First-principles data

1. Mg2AlNbO6 (space group R3), R3 order with 46% unlike pairs: GGA-PBE volume 10 Å³/atom
2. orthorhombic RuMo₃Si₈ (space group Cmmm), +2% uniaxial strain along [010]: GGA-PBEsol volume 15 Å³/atom
3. monoclinic Al₄B₄N₇P (space group Pm): rVV10 volume 11 Å³/atom
4. monoclinic BiSb₃SeTe₅ (space group Cm), +1.2% biaxial strain in the (100) plane: MACE-MPA-0+D3(BJ) (machine-learned potential) volume 31 Å³/atom
5. rhombohedral ordered W₀.₆₂₅Mo₀.₃₇₅ (space group R32): GGA-PBEsol volume 16 Å³/atom
6. Nb (space group Fm-3m): RPBE volume 19 Å³/atom; vs experimental value: Nb (Im-3m): volume 18.56 Å³/atom (diffraction)
7. tetragonal Mg₃SeTe₂ (space group I4̄m2): MACE-MPA-0 (machine-learned potential) volume 32 Å³/atom
8. Ba2SbNbTe6 (space group P-3m1), at 1 GPa: GGA-PBEsol volume 32 Å³/atom
9. WMoO4 (space group P-6m2), +1% uniaxial strain along [1-100]: PBE+D3(BJ) volume 12 Å³/atom
10. CaSrZr2O6 (space group P4/mmm): GGA-PBE volume 14 Å³/atom
11. wurtzite indium(III) arsenide (space group P6₃mc), at 3 GPa: GGA-PBEsol volume 27 Å³/atom; vs experimental value: InAs (F-43m) at ambient pressure: volume 27.79 Å³/atom (diffraction)
12. rhombohedral Co₃Ge₂Se₂ (space group R3̄m), +2.4% uniaxial strain along [0001]: GGA-PBEsol volume 14 Å³/atom
13. tetragonal TiCo₂Ta (space group P4/mmm): EAM (force field) (remark: not the ground state) volume 14 Å³/atom
14. orthorhombic HfAl (space group Pmma): GGA-PBEsol volume 18 Å³/atom
15. tetragonal TiSiO₄ (titanium orthosilicate) (space group P4̄2₁m): LAK volume 9 Å³/atom
16. ZnCdB4H16 (space group Cmm2): GGA-PBEsol volume 8 Å³/atom
17. cubic NiSi₂ (nickel disilicide) (space group Fm3̄m), +3% uniaxial strain along [001]: GGA-PBEsol volume 13 Å³/atom; vs experimental value: unstrained NiSi2 (Fm-3m): volume 13.17 Å³/atom (diffraction)
18. orthorhombic ZrW₃Si₄ (space group Pmm2): PET-OMAD-S (machine-learned potential) (remark: doubtful: it relaxed to a cell whose proportions differ from the given one's by over 8%) volume 16 Å³/atom
19. CuAu-I-type PtMn: GGA-PBEsol (remark: doubtful: the run may have ended in a false, metastable or unconverged electronic or spin state) volume 14 Å³/atom; vs experimental value: volume 14.66 Å³/atom (diffraction)
20. monoclinic Sc₂GaAlO₆ (space group Cm): GGA-PBE volume 11 Å³/atom
21. rhombohedral Hf₅C₂N₃ (space group R3̄m): GGA-PBEsol volume 12 Å³/atom
22. B1 zirconium monocarbide: PW91 volume 13 Å³/atom; vs experimental value: volume 12.98 Å³/atom (298 K, diffraction)
23. rhombohedral NaBiS₂ (sodium bismuth disulfide) (space group R3̄m): DFT-LDA volume 23 Å³/atom
24. Ba3SrSi8 (space group R32), -1.6% biaxial strain in the (11-20) plane: GGA-PBEsol volume 24 Å³/atom
25. hexagonal dinickel silicide: MACE-MPA-0 (machine-learned potential) volume 11 Å³/atom; vs experimental value: volume 10.51 Å³/atom (diffraction)
26. wurtzite magnesium selenide: GGA-PBEsol volume 26 Å³/atom
27. trigonal ordered Ga₀.₇₅In₀.₂₅P (space group P3m1): PET-MAD-S 1.6+D3(BJ) (machine-learned potential) volume 21 Å³/atom
28. rhombohedral elemental antimony (space group R3̄m): GGA-PBE volume 32 Å³/atom; vs experimental value: volume 29.96 Å³/atom (4 K, diffraction)
29. tetragonal Ta (tantalum metal) (space group I4/mmm): r²SCAN volume 18 Å³/atom; vs experimental value: Ta (P-421m): volume 18.34 Å³/atom (diffraction)
30. tetragonal ordered Hf₀.₅Zr₀.₅C (space group P4/mmm): GGA-PBE volume 13 Å³/atom
31. 4H-carborundum: GGA-PBEsol volume 10 Å³/atom; vs experimental value: SiC (R3m): volume 10.36 Å³/atom (diffraction)
32. rhombohedral ordered Hg₀.₅Zn₀.₅Te (space group R3m), +2% biaxial strain in the (11-20) plane: Stillinger-Weber (force field) volume 32 Å³/atom